Sr3SiO in Pnma was studied in r²SCAN+rVV10, where its volume per atom equals 25.3 A^3/atom. In the lab, Sr3SiO (Pnma) shows a volume of 25.54 Å³/atom (diffraction). SnCoV6 in Pm-3 was studied in r2SCAN, where its volume per atom equals 13.8 A^3/atom. Rh3U3Sb4 in I-43d was studied in r2SCAN, where its volume per atom equals 22.6 A^3/atom. Within r²SCAN+rVV10, Rb2GeSb2 in Ibam is found to have a volume per atom of 39.5 A^3/atom. Pa2O4Te in R-3m was studied in r2SCAN, where its volume per atom equals 15.3 A^3/atom. Within r2SCAN, Zn2Na3SbO6 in C2/m is found to have a volume per atom of 11.1 A^3/atom. Within r2SCAN, Ba5Rh2Au in I4/mcm is found to have a volume per atom of 34.3 A^3/atom. RbK(BF4)2 in R-3m was studied in r2SCAN, where its volume per atom equals 14.4 A^3/atom. Within r2SCAN, ReCdO4Cl in C2/m is found to have a volume per atom of 20.6 A^3/atom. Ni2K2TeO6 in C2/m was studied in r²SCAN+U, where its volume per atom equals 13.6 A^3/atom. Within r²SCAN+rVV10, PuZnKCl6 in P-31c is found to have a volume per atom of 28.7 A^3/atom. uranium disilicide in I4_1/amd was studied in r2SCAN, where its volume per atom equals 18.7 A^3/atom. Measurements on it find a volume of 18.14 Å³/atom (diffraction).